DFT results

compound; symmetry; case; method; remark; result; experiment
MgCd2Zn3Te6; No. 6; Ga-on-Zn substitution (site 3 of 3), 1 in 12; hybrid DFT (HSE06); -; "computed largest energy gap near the Fermi level 1.044 eV; max. atomic spin moment m_s 0.190 Bohr magnetons"; -
KSn2Se4; P1; Te substituting for Se (site 2 of 5), 1 in 16; DFT-PBEsol; -; "computed largest energy gap near the Fermi level 1.085 eV; computed energy of the lowest unoccupied state relative to the highest occupied state 1.085 eV"; -
Pb2AlTaO6; Fm-3m; neutral Pb vacancy, 30-atom cell; CAM-B3LYP; doubtful; computed largest energy gap near the Fermi level 4.410 eV; -
epsilon-InSe; P-6m2; Ag substituting for Se (site 1 of 2), 1 in 16; DD-RSH-CAM; doubtful; "computed largest energy gap near the Fermi level 0.752 eV; total magnetization of the cell 0.500 Bohr magnetons; max. atomic spin moment m_s 0.042 Bohr magnetons"; undoped InSe (P-6m2): band gap 1.31 eV (4 K, near-band-edge photoluminescence peak)
KYIn2Br6; No. 146; -; DD-PBE0; -; "computed largest energy gap near the Fermi level 4.603 eV; computed energy of the lowest unoccupied state relative to the highest occupied state 4.603 eV"; -
LiFeMoO4Cl; No. 11; -; hybrid DFT (HSE06); doubtful; computed largest energy gap near the Fermi level 2.652 eV; -
Sc3GaAlN5; No. 160; C-on-N substitution (site 4 of 5), 1 in 20; hybrid DFT (HSE06); -; "computed largest energy gap near the Fermi level 1.498 eV; computed energy of the lowest unoccupied state relative to the highest occupied state 0.000 eV"; -
wolframite-type gallium orthotantalate; -; C-on-O substitution (next to 2 Ga and 1 Ta), 1 in 16; M05; -; "computed largest energy gap near the Fermi level 4.174 eV; computed energy of the lowest unoccupied state relative to the highest occupied state 4.174 eV"; undoped GaTaO4 (P2/c): band gap 4.61 eV (powder, diffuse reflectance)
Sr5S4Se; No. 12; As-on-S substitution (site 2 of 2), 1 in 12; M05; doubtful; computed largest energy gap near the Fermi level 2.034 eV; -
double perovskite dicesium sodium yttrium hexachloride; -; neutral vacancy on the Cl sublattice, 30-atom cell; hybrid DFT (HSE06); -; "computed largest energy gap near the Fermi level 4.574 eV; computed energy of the lowest unoccupied state relative to the highest occupied state 1.044 eV; total magnetization of the cell 1 Bohr magnetons; max. atomic spin moment m_s 0.123 Bohr magnetons"; -
orthorhombic beryllium silicon nitride; No. 33; Ag-on-Be substitution, 1 in 8; hybrid DFT (HSE06); -; "computed largest energy gap near the Fermi level 4.396 eV; computed energy of the lowest unoccupied state relative to the highest occupied state 1.261 eV; total magnetization of the cell 1 Bohr magnetons; max. atomic spin moment m_s 0.325 Bohr magnetons"; -
Sc3In2GaN6; No. 164; neutral O at an interstitial site, 36-atom cell; evGW0@PBEsol; -; "computed largest energy gap near the Fermi level 1.539 eV; computed energy of the lowest unoccupied state relative to the highest occupied state 1.539 eV"; -